Calculated properties

- BaMn2Sb2 (space group No. 139): optB86b-vdW vL 3.37 km s⁻¹, S-wave velocity VS 1.85 km s⁻¹, T_Debye 205 K; vs measured: Debye temperature 202 K (tetragonal ThCr2Si2-type, calorimetric, heat capacity)
- Na3Si17 (space group No. 227): MS2 vL 8.30 km s⁻¹, S-wave velocity VS 4.81 km s⁻¹, T_Debye 588 K; vs measured: Debye temperature 575 K (type-II clathrate, calorimetric, heat capacity)